Computed values

GGA-PBEsol predicts that BaPt3Ag2 (space group P6/mmm, no. 191) has a bulk modulus of 133 GPa.
GGA-PBEsol predicts that ordered K0.5Rb1.5BrClF2 (space group Amm2, no. 38) has a bulk modulus of 21 GPa.
r²SCAN predicts that ordered Sn0.3Si0.7 (space group I-4m2, no. 119) (-1% biaxial strain in the (001) plane) has a volume of 23.7 Å3/atom.
SCAN+rVV10 predicts that ordered LaSe0.75S0.25At (space group Cm, no. 8) has a calculated lowest direct bandgap of 2.743 eV.
WC predicts that B2NP (space group R3m, no. 160) (+3% biaxial strain in the (10-10) plane) has a volume of 9.3 Å3/atom.
GGA-PBEsol predicts that SrAg6F8 (space group R-3) has a hole eff. mass (directional harmonic avg.) of 4.192 m_0, a Hill shear modulus of 10.70 GPa, an E_Hill of 30.30 GPa, a stiffness matrix element C11 of 69.74 GPa and a stiffness matrix element C12 of 47.50 GPa.
GGA-PBEsol predicts that Ba3ZrAl2O9 (space group P-3m1, no. 164) has an electronic DOS in a window of about ±0.4 eV centered on the Fermi energy of 0.722 states/eV per atom, a Hill shear modulus of 73.86 GPa, an E_Hill of 190.6 GPa, a stiffness matrix element C11 of 254.2 GPa, a stiffness matrix element C12 of 102.7 GPa and a stiffness matrix element C13 of 97.07 GPa.
HSE predicts that Y2LaCu (space group P4mm) has a frequency of the lowest Γ-point optical mode (negative values denote imaginary frequencies) of 68.57 cm^-1.
r²SCAN predicts that zincblende MgTe (+2.4% uniaxial strain along [001]) has a density ρ of 3.724 g/cm³, a nearest-neighbor distance averaged over all atoms of 2.803 Å, a distance from tellurium to the closest atom in its first coordination shell of 2.803 Å, a largest Te–ligand distance in the first coordination shell of 2.803 Å and an average lateral strain of -0.957 %. In experiments on unstrained MgTe (wurtzite, P63mc), the density is 3.86 g/cm³ (calculated density).
HISS gives SbSO (space group I4/mmm, no. 139) (remark: doubtful) a calculated lowest direct bandgap of 1.713 eV.
PET-OMat-S (machine-learned potential) gives MnSn (space group P6/mmm) (remark: without LO-TO splitting) a highest Γ-point phonon frequency of 250 cm^-1.
HSE12s gives Li2O (space group P4_2/mnm, no. 136) (-1.5% uniaxial strain along [100]) a calculated bandgap of 5.51 eV. In the lab, unstrained Li2O (Fm-3m) shows a band gap of 8.0 eV.
HISS gives TiPtPdZn (space group I-4m2) a calculated bandgap of 0.00 eV.
r²SCAN predicts that GeSi3 (space group P3m1) (-1.2% biaxial strain in the (0001) plane) has a strain-induced change in total energy of 4.432 meV/atom and an average of the two in-plane principal stresses (tension taken as positive) of -2.878 GPa.
DFT-LDA predicts that Li2LuO6Br (space group R-3, no. 148) (at 8 GPa) has a mean high-frequency relative permittivity of 4.496, a long-wavelength refractive index n_∞ averaged over polarisation directions of 2.120 and a refractive index difference n_e − n_o of 0.073.
HSE gives wurtzite GaAs (+4.5% shear strain between [0001] and [11-20]) a calculated lowest direct bandgap of 1.181 eV, a strain-induced change in total energy of 5.577 meV/atom and a shearing stress (τ) of 1.727 GPa. Experiment gives unstrained GaAs (F-43m) a band gap of 1.35 eV (direct).
rVV10 predicts that ordered In0.5Ga0.5S0.75Se0.25 (space group Cm, no. 8) (remark: without LO-TO splitting) has a highest Γ-point phonon frequency of 311 cm^-1.
GGA-PBEsol predicts that Ca2PbTe3 (space group P-3m1) has a hole eff. mass (directional harmonic avg.) of 0.298 m_0, a Hill shear modulus of 24.31 GPa, an E_Hill of 61.08 GPa, a stiffness matrix element C11 of 71.04 GPa and a stiffness matrix element C12 of 21.40 GPa.
HSE06+D3(BJ) predicts that ZrP2O6F2 (space group P-3m1, no. 164) (+3% biaxial strain in the (0001) plane, other dimensions held) (remark: without LO-TO splitting) has a highest Γ-point phonon frequency of 1135 cm^-1.
PBEsol+DMFT gives ordered Ta0.5Nb0.5P2 (space group P1, no. 1) a largest lasting magnetic moment of any d shell in the paramagnetic regime of 0.059 μB, a largest unscreened (instantaneous) d-shell local moment of 1.695 μB and a quasiparticle mass enhancement of 1.024.
r²SCAN predicts that AlN (space group Fm-3m, no. 225) (-2% biaxial strain in the (110) plane) has a strain-induced change in total energy of 15.97 meV/atom and an average of the two in-plane principal stresses (tension taken as positive) of -15.76 GPa.
GGA-PBEsol gives ordered AlP0.75As0.25 (space group Pmm2, no. 25) a polycrystalline transverse sound velocity of 4.025 km/s and a Debye temperature from elastic constants of 483.5 K.
DFT-LDA predicts that ordered WTiS3.5Se0.5 (space group P3m1, no. 156) (remark: doubtful: it includes the strain energy of another functional's geometry) has an E_f of -1.12 eV/atom.
AM05 predicts that WTiC2 (space group Amm2, no. 38) has an electronic DOS in a window of about ±0.2 eV centered on the Fermi energy of 0.509 states/eV per atom.